Computed values

DFT (PBEsol) gives RbAu3PBr in P3m1 an elastic tensor component C44 of 9.27 GPa and a highest zone-center phonon frequency of the computed cell of 378.7 cm^-1.

PET-MAD-S 1.6 (machine-learned potential) predicts that Cd4S2TeSe in P-4m2 (1/1 superlattice) has an elastic tensor component C44 of 22.85 GPa.

PET-OMAD-S (machine-learned potential) gives TiMoSeS in P3m1 an elastic tensor component C44 of 157.4 GPa.

MACE-MPA-0+D3(BJ) (machine-learned potential) gives KLaHfSnO6 in P4/mmm (2/2 superlattice) an elastic tensor component C44 of 75.25 GPa, a Hill-averaged Poisson ratio of 0.272, a speed of sound (longitudinal, polycrystalline) of 6.390 km/s, a S-wave velocity of the polycrystalline material of 3.576 km/s and a ΘD (elastic) of 495.5 K.

SevenNet-l3i5 (machine-learned potential) gives Rb2Au6P2IBr in P3m1 (1/1 superlattice) an elastic tensor component C44 of 5.91 GPa.

MACE-MPA-0+D3(BJ) (machine-learned potential) predicts that MoWSe2Te2 in P-6m2 (1/1 superlattice) has an elastic tensor component C44 of 18.80 GPa, a highest zone-center phonon frequency of the computed cell of 316.0 cm^-1 and a Hill-averaged Poisson ratio of 0.270.

PET-OMat-S (machine-learned potential) predicts that TaZrNbN3 in P3m1 has an elastic tensor component C44 of 160.2 GPa, a highest zone-center phonon frequency of the computed cell of 510.5 cm^-1, a Hill-averaged Poisson ratio of 0.361, a speed of sound (longitudinal, polycrystalline) of 6.311 km/s, a S-wave velocity of the polycrystalline material of 2.944 km/s and a ΘD (elastic) of 439.8 K.

PBE+D3(BJ) gives SnGeS2Se2 in P3m1 (1/1 superlattice) an elastic tensor component C44 of 10.65 GPa and a Hill-averaged Poisson ratio of 0.266.

PET-OMat-S (machine-learned potential) gives SrCaCo2O4 in P4/mmm (1 + 1 superlattice) an elastic tensor component C44 of 34.46 GPa.

PET-OMAD-S (machine-learned potential) gives Ag3Au3In2 in P-6m2 an elastic tensor component C44 of 29.18 GPa, a highest zone-center phonon frequency of the computed cell of 165.0 cm^-1, a Hill-averaged Poisson ratio of 0.398, a speed of sound (longitudinal, polycrystalline) of 3.284 km/s, a S-wave velocity of the polycrystalline material of 1.349 km/s and a ΘD (elastic) of 174.2 K.

MACE-MPA-0 (machine-learned potential) predicts that VCrMo2N4 in P-3m1 (1 + 1 superlattice) has an elastic tensor component C44 of 174.4 GPa, a Hill-averaged Poisson ratio of 0.302, a speed of sound (longitudinal, polycrystalline) of 8.913 km/s, a S-wave velocity of the polycrystalline material of 4.744 km/s and a ΘD (elastic) of 748.7 K.

MACE-MPA-0 (machine-learned potential) predicts that Hf2Ti2CN in I-4m2 (1 + 1 superlattice) has an elastic tensor component C44 of 92.38 GPa and a highest zone-center phonon frequency of the computed cell of 585.1 cm^-1.

MACE-MPA-0 (machine-learned potential) gives NaLiTaNbO6 in R3 (1 + 1 superlattice) an elastic tensor component C44 of 47.61 GPa, a highest zone-center phonon frequency of the computed cell of 896.0 cm^-1, a Hill-averaged Poisson ratio of 0.259, a speed of sound (longitudinal, polycrystalline) of 5.561 km/s, a S-wave velocity of the polycrystalline material of 3.173 km/s and a ΘD (elastic) of 460.8 K.

MACE-MPA-0+D3(BJ) (machine-learned potential) predicts that TiSiC2 in P63mc has an elastic tensor component C44 of 44.97 GPa, a Hill-averaged Poisson ratio of 0.362, a speed of sound (longitudinal, polycrystalline) of 8.363 km/s, a S-wave velocity of the polycrystalline material of 3.894 km/s and a ΘD (elastic) of 577.6 K.

PBE+D3(BJ) gives HfSSe in P3m1 an elastic tensor component C44 of 12.93 GPa.

RPBE gives BaAgBi in P63/mmc an elastic tensor component C44 of 18.27 GPa, a Hill-averaged Poisson ratio of 0.238, a speed of sound (longitudinal, polycrystalline) of 2.946 km/s, a S-wave velocity of the polycrystalline material of 1.728 km/s and a ΘD (elastic) of 173.1 K. In the lab, BaAgBi (P63/mmc) shows a Debye temperature of 173 K (single crystal, calorimetric, low-temperature Cp/T fit with T^3 and T^5 terms).

PET-OMat-S (machine-learned potential) gives RhNiCu in P3m1 an elastic tensor component C44 of 70.70 GPa, a highest zone-center phonon frequency of the computed cell of 253.4 cm^-1, a Hill-averaged Poisson ratio of 0.302, a speed of sound (longitudinal, polycrystalline) of 5.416 km/s, a S-wave velocity of the polycrystalline material of 2.886 km/s and a ΘD (elastic) of 413.9 K.

EAM (force field) gives NiAgCu2 in P4/mmm an elastic tensor component C44 of 47.19 GPa and a highest zone-center phonon frequency of the computed cell of 235.7 cm^-1.

Stillinger-Weber (force field) gives HgZnS2 in P3m1 an elastic tensor component C44 of 22.93 GPa and a highest zone-center phonon frequency of the computed cell of 449.5 cm^-1.

PET-OMat-S (machine-learned potential) gives Eu4SeSTe2 in P4/mmm (1 + 1 superlattice) an elastic tensor component C44 of 17.55 GPa.

r2SCAN meta-GGA predicts that KSnSb in P63mc has an elastic tensor component C44 of 14.52 GPa, a Hill-averaged Poisson ratio of 0.241, a speed of sound (longitudinal, polycrystalline) of 3.227 km/s, a S-wave velocity of the polycrystalline material of 1.885 km/s and a ΘD (elastic) of 187.1 K.

MACE-MPA-0 (machine-learned potential) gives MnNi3Zn4 in P4/mmm an elastic tensor component C44 of 108.0 GPa, a highest zone-center phonon frequency of the computed cell of 236.0 cm^-1, a Hill-averaged Poisson ratio of 0.314, a speed of sound (longitudinal, polycrystalline) of 5.000 km/s, a S-wave velocity of the polycrystalline material of 2.606 km/s and a ΘD (elastic) of 374.6 K.

PET-OMAD-S (machine-learned potential) gives CsSnP in P63mc an elastic tensor component C44 of 19.28 GPa, a highest zone-center phonon frequency of the computed cell of 284.8 cm^-1, a Hill-averaged Poisson ratio of 0.265, a speed of sound (longitudinal, polycrystalline) of 3.319 km/s, a S-wave velocity of the polycrystalline material of 1.876 km/s and a ΘD (elastic) of 194.8 K.

PET-MAD-S 1.6 (machine-learned potential) predicts that YAlN2 in P3m1 has an elastic tensor component C44 of 35.69 GPa and a highest zone-center phonon frequency of the computed cell of 742.7 cm^-1.